{"compound": "AlInB₂Sb₄", "space_group": "P-4m2", "system": "ε_biax = -2% in the (110) plane", "method": "PBE", "cell parameter a [Å]": 4.066, "lattice parameter c [Å]": 23.89, "mass per unit volume [g/cc]": 5.473, "average distance from each atom to its closest neighbor [Å]": 2.452, "minimum first-shell coordination distance d_min of In [Å]": 2.762, "largest In–ligand distance in the first coordination shell [Å]": 2.764}
{"compound": "RuPt", "space_group": "P4/mmm", "method": "r²SCAN", "cell parameter a [Å]": 2.714, "lattice parameter c [Å]": 3.908, "mass per unit volume [g/cc]": 17.08, "average distance from each atom to its closest neighbor [Å]": 2.714, "minimum first-shell coordination distance d_min of Pt [Å]": 2.714, "largest Pt–ligand distance in the first coordination shell [Å]": 2.739}
{"compound": "V₆O₁₃", "space_group": "C2/m", "system": "ε_biax = -0.5% in the (001) plane", "method": "PBE", "cell parameter a [Å]": 11.88, "length of lattice vector b [Å]": 3.662, "lattice parameter c [Å]": 10.30, "mass per unit volume [g/cc]": 3.875, "average distance from each atom to its closest neighbor [Å]": 1.759, "minimum first-shell coordination distance d_min of O [Å]": 1.643, "expt.": "V6O13 (C2/m): a = 11.922, b = 3.68, c = 10.138 Å (on the paper's own axes); unstrained V6O13 (monoclinic, C2/m): density = 3.9 g/cm³"}
{"compound": "HfZr₃O₈", "space_group": "P-4m2", "method": "PBEsol", "cell parameter a [Å]": 3.578, "lattice parameter c [Å]": 10.33, "mass per unit volume [g/cc]": 7.285, "average distance from each atom to its closest neighbor [Å]": 2.072, "minimum first-shell coordination distance d_min of Zr [Å]": 2.074, "largest Zr–ligand distance in the first coordination shell [Å]": 2.075}
{"compound": "MgZnO2", "space_group": "Pmc21", "system": "+1.6% uniaxial strain along [100]", "method": "PBEsol", "cell parameter a [Å]": 3.325, "length of lattice vector b [Å]": 5.576, "lattice parameter c [Å]": 5.134, "mass per unit volume [g/cc]": 4.246, "average distance from each atom to its closest neighbor [Å]": 1.972, "minimum first-shell coordination distance d_min of O [Å]": 1.967}
{"compound": "TiNiSi", "space_group": "F-43m", "system": "under uniaxial strain of -0.8% in the [111] direction", "method": "PBE", "cell parameter a [Å]": 5.567, "mass per unit volume [g/cc]": 5.184, "average distance from each atom to its closest neighbor [Å]": 2.398, "minimum first-shell coordination distance d_min of Si [Å]": 2.397, "largest Si–ligand distance in the first coordination shell [Å]": 2.415, "average lateral strain [%]": 0.188}
{"compound": "WS3", "space_group": "P6/mmm", "system": "at 2 GPa", "method": "PBEsol", "cell parameter a [Å]": 8.947, "lattice parameter c [Å]": 4.604, "mass per unit volume [g/cc]": 4.371, "average distance from each atom to its closest neighbor [Å]": 2.308, "minimum first-shell coordination distance d_min of S [Å]": 2.302, "largest S–ligand distance in the first coordination shell [Å]": 2.314}
{"compound": "SiGe₅N₈", "space_group": "Pm", "system": "ε_biax = -2.4% in the (001) plane", "method": "PBEsol", "cell parameter a [Å]": 7.815, "length of lattice vector b [Å]": 2.994, "lattice parameter c [Å]": 8.096, "mass per unit volume [g/cc]": 5.034, "average distance from each atom to its closest neighbor [Å]": 1.799, "minimum first-shell coordination distance d_min of Si [Å]": 1.741}
{"compound": "Na₂OsO₄", "space_group": "P-62m", "system": "ε_biax = -3.6% in the (0001) plane", "method": "PBE", "cell parameter a [Å]": 9.347, "lattice parameter c [Å]": 3.239, "mass per unit volume [g/cc]": 6.103, "average distance from each atom to its closest neighbor [Å]": 2.025, "minimum first-shell coordination distance d_min of Na [Å]": 2.238, "largest Na–ligand distance in the first coordination shell [Å]": 2.726, "expt.": "unstrained Na2OsO4 (hexagonal, P-62m): a = 9.613, c = 3.157 Å (powder, 300 K, synchrotron XRD)"}
{"compound": "Ba₂Sr₂MoRuO₈", "space_group": "Amm2", "system": "ε_biax = +1% in the (001) plane", "method": "PBE", "cell parameter a [Å]": 5.650, "length of lattice vector b [Å]": 5.654, "lattice parameter c [Å]": 13.19, "mass per unit volume [g/cc]": 6.106, "average distance from each atom to its closest neighbor [Å]": 2.175, "minimum first-shell coordination distance d_min of Mo [Å]": 1.946}
{"compound": "SmPd₂Ga₂", "space_group": "I4/mmm", "system": "ε_biax = -1% in the (110) plane", "method": "LDA", "cell parameter a [Å]": 4.068, "lattice parameter c [Å]": 10.71, "mass per unit volume [g/cc]": 9.423, "average distance from each atom to its closest neighbor [Å]": 2.603, "minimum first-shell coordination distance d_min of Pd [Å]": 2.476, "largest Pd–ligand distance in the first coordination shell [Å]": 2.476, "expt.": "unstrained SmPd2Ga2 (I4/mmm): a = 4.217, c = 10.414 Å (298 K, diffraction)"}
{"compound": "W₃MoS₄Se₄", "space_group": "P3m1", "method": "PBE+D3(BJ)", "cell parameter a [Å]": 3.212, "lattice parameter c [Å]": 24.87, "mass per unit volume [g/cc]": 8.157, "average distance from each atom to its closest neighbor [Å]": 2.459, "minimum first-shell coordination distance d_min of S [Å]": 2.405, "largest S–ligand distance in the first coordination shell [Å]": 2.421}
{"compound": "orthorhombic CsPbBr3", "space_group": "Pnma", "method": "PBEsol", "cell parameter a [Å]": 9.689, "length of lattice vector b [Å]": 4.548, "lattice parameter c [Å]": 16.67, "mass per unit volume [g/cc]": 5.243, "average distance from each atom to its closest neighbor [Å]": 3.087, "shortest distance between lead and a neighbouring atom [Å]": 2.859, "expt.": "a = 5.874 Å (perovskite, on the paper's own axes), density = 4.86 g/cm³ (orthorhombic)"}
{"compound": "LaAlH6", "space_group": "R-3m", "system": "-0.5% biaxial strain in the (0001) plane", "method": "PBEsol", "cell parameter a [Å]": 6.403, "lattice parameter c [Å]": 6.252, "mass per unit volume [g/cc]": 3.859, "average distance from each atom to its closest neighbor [Å]": 1.812, "minimum first-shell coordination distance d_min of La [Å]": 2.376, "largest La–ligand distance in the first coordination shell [Å]": 2.403, "expt.": "unstrained LaAlH6 (R-3m): a = 6.527, c = 6.321 Å (powder, diffraction refinement)"}
{"compound": "NaYBi", "space_group": "I4/mmm", "system": "-3% biaxial strain in the (001) plane", "method": "PBE", "cell parameter a [Å]": 4.354, "lattice parameter c [Å]": 17.83, "mass per unit volume [g/cc]": 6.304, "average distance from each atom to its closest neighbor [Å]": 3.120, "minimum first-shell coordination distance d_min of Bi [Å]": 3.140, "largest Bi–ligand distance in the first coordination shell [Å]": 3.361}
{"compound": "CsEuGa₄H₄", "space_group": "P2/m", "method": "PBEsol", "cell parameter a [Å]": 5.133, "length of lattice vector b [Å]": 4.309, "lattice parameter c [Å]": 7.682, "mass per unit volume [g/cc]": 5.548, "average distance from each atom to its closest neighbor [Å]": 1.869, "conventional unit-cell parameter β [°]": 90.08}
{"compound": "CuVSiO₄", "space_group": "Cmcm", "method": "PBE+U", "cell parameter a [Å]": 5.529, "length of lattice vector b [Å]": 8.528, "lattice parameter c [Å]": 6.288}
{"compound": "Nb₂WMo₂", "space_group": "I4/mmm", "method": "PBE", "cell parameter a [Å]": 3.208, "lattice parameter c [Å]": 16.20, "mass per unit volume [g/cc]": 11.19, "average distance from each atom to its closest neighbor [Å]": 2.769, "minimum first-shell coordination distance d_min of Nb [Å]": 2.782, "largest Nb–ligand distance in the first coordination shell [Å]": 3.340}
{"compound": "BiSb5Te9", "system": "sheet", "method": "PBE", "cell parameter a [Å]": 4.329, "length of lattice vector b [Å]": 22.54, "average distance from each atom to its closest neighbor [Å]": 3.052, "thickness between the outermost atoms [Å]": 7.492}
{"compound": "orthorhombic BaI₂", "space_group": "Pnma", "system": "ε_biax = +1.5% in the (001) plane", "method": "PBE", "cell parameter a [Å]": 9.125, "length of lattice vector b [Å]": 5.525, "lattice parameter c [Å]": 10.74, "mass per unit volume [g/cc]": 4.797, "average distance from each atom to its closest neighbor [Å]": 3.539, "minimum first-shell coordination distance d_min of I [Å]": 3.531, "expt.": "BaI2 (Pnma): a = 8.922, b = 5.304, c = 10.695 Å (quoted from Brackett et al., on the paper's own axes); unstrained BaI2 (C23, Pnma): density = 5.15 g/cm³"}
{"compound": "Mn₃VGeO₇", "space_group": "P6₃", "method": "PBE+U", "cell parameter a [Å]": 8.262, "lattice parameter c [Å]": 4.982}
{"compound": "Al2O3", "space_group": "R3m", "system": "+1.5% biaxial strain in the (0001) plane", "method": "r²SCAN", "cell parameter a [Å]": 3.048, "lattice parameter c [Å]": 17.21, "mass per unit volume [g/cc]": 3.669, "average distance from each atom to its closest neighbor [Å]": 1.874, "minimum first-shell coordination distance d_min of Al [Å]": 1.760, "largest Al–ligand distance in the first coordination shell [Å]": 2.004, "expt.": "unstrained Al2O3 (phase not stated): density = 3980 kg/m³ (ceramic, 99.5% Al2O3)"}
{"compound": "rock-salt SrTe", "space_group": "Fm-3m", "method": "PBEsol", "cell parameter a [Å]": 6.600, "mass per unit volume [g/cc]": 4.972, "average distance from each atom to its closest neighbor [Å]": 3.300, "expt.": "a = 6.659 Å (powder, X-ray diffraction), density = 4.83 g/cm³ (rock-salt)"}
{"compound": "EuLaCo₂Ge₄", "space_group": "Immm", "method": "PBE+U", "cell parameter a [Å]": 4.286, "length of lattice vector b [Å]": 8.878, "lattice parameter c [Å]": 16.05}
{"compound": "CrWSb₂", "space_group": "P-3m1", "method": "PBE", "cell parameter a [Å]": 4.034, "lattice parameter c [Å]": 5.950, "mass per unit volume [g/cc]": 9.491, "average distance from each atom to its closest neighbor [Å]": 2.753}
{"compound": "Hf₃ZrN₂", "space_group": "Amm2", "system": "ε_biax = -3% in the (001) plane", "method": "PBE", "cell parameter a [Å]": 3.173, "length of lattice vector b [Å]": 7.337, "lattice parameter c [Å]": 7.767, "mass per unit volume [g/cc]": 12.03, "average distance from each atom to its closest neighbor [Å]": 2.199, "minimum first-shell coordination distance d_min of Hf [Å]": 2.169}
{"compound": "CuPt-ordered InGaSb₂", "system": "ε_biax = +0.75% in the (0001) plane", "method": "PBEsol", "cell parameter a [Å]": 4.500, "lattice parameter c [Å]": 21.85, "mass per unit volume [g/cc]": 5.564, "average distance from each atom to its closest neighbor [Å]": 2.701, "minimum first-shell coordination distance d_min of In [Å]": 2.788, "largest In–ligand distance in the first coordination shell [Å]": 2.821}
{"compound": "CoCuAl₆", "space_group": "P-6m2", "system": "at 2.5 gigapascals", "method": "PBEsol", "cell parameter a [Å]": 4.186, "lattice parameter c [Å]": 7.442, "mass per unit volume [g/cc]": 4.181, "average distance from each atom to its closest neighbor [Å]": 2.415, "mean Co-site bond distance (CN = 11) [Å]": 2.581}
{"compound": "NiN₆H₁₂O₄", "space_group": "C2/m", "method": "r²SCAN+rVV10", "cell parameter a [Å]": 10.46, "length of lattice vector b [Å]": 6.580, "lattice parameter c [Å]": 5.758, "mass per unit volume [g/cc]": 2.019, "average distance from each atom to its closest neighbor [Å]": 1.128, "conventional unit-cell parameter β [°]": 114.8, "expt.": "a = 10.628, b = 6.887, c = 5.974 Å (single crystal, 295 K, single-crystal X-ray diffraction, on the paper's own axes), density = 1.82 g/cm³ (trans, monoclinic, 295 K)"}
{"compound": "CoO", "space_group": "R3m", "method": "PBEsol", "cell parameter a [Å]": 3.139, "lattice parameter c [Å]": 7.435, "mass per unit volume [g/cc]": 5.883, "average distance from each atom to its closest neighbor [Å]": 1.858, "minimum first-shell coordination distance d_min of Co [Å]": 1.858, "largest Co–ligand distance in the first coordination shell [Å]": 1.916, "expt.": "CoO (Fm-3m): density = 6.46 g/cm³"}
{"compound": "La2ZnTiO6", "space_group": "R-3", "system": "-1% biaxial strain in the (0001) plane", "method": "PBEsol", "cell parameter a [Å]": 5.550, "lattice parameter c [Å]": 13.45, "mass per unit volume [g/cc]": 6.762, "average distance from each atom to its closest neighbor [Å]": 2.036, "minimum first-shell coordination distance d_min of Zn [Å]": 2.059, "largest Zn–ligand distance in the first coordination shell [Å]": 2.059}
{"compound": "CdSnO₃", "space_group": "R32", "system": "ε_biax = -3% in the (11-20) plane", "method": "PBE", "cell parameter a [Å]": 5.546, "lattice parameter c [Å]": 14.14, "mass per unit volume [g/cc]": 7.175, "average distance from each atom to its closest neighbor [Å]": 2.102, "minimum first-shell coordination distance d_min of Cd [Å]": 2.184, "largest Cd–ligand distance in the first coordination shell [Å]": 2.215, "expt.": "unstrained CdSnO3 (perovskite type, Pnma): density = 7.615 g/cm³ (X-ray cell volume)"}